{"compound": "NiIn2O4 spinel", "method": "DFT-LDA", "remark": "doubtful: it includes the strain energy of another functional's geometry", "ΔE_f [eV per atom]": -1.35}
{"compound": "Ge4 Ta2 Ti1 V1", "space_group": "P2/m", "method": "GGA-PBEsol", "ΔE_f [eV per atom]": -0.10}
{"compound": "CdTiO3 (cadmium titanate)", "space_group": "Pnma", "method": "DFT-LDA", "remark": "doubtful: it includes the strain energy of another functional's geometry", "ΔE_f [eV per atom]": -2.55, "measured": "CdTiO3 (R-3): formation enthalpy -1231 kJ/mol (298 K, Barin's thermochemical tables)"}
{"compound": "CsBr (cesium bromide)", "space_group": "P6_3/mmc", "method": "GGA-PBE", "ΔE_f [eV per atom]": -1.85, "measured": "CsBr (Pm-3m): formation enthalpy -405.8 kJ/mol, or -2.103 eV/atom (298.15 K, evaluated thermochemical data)"}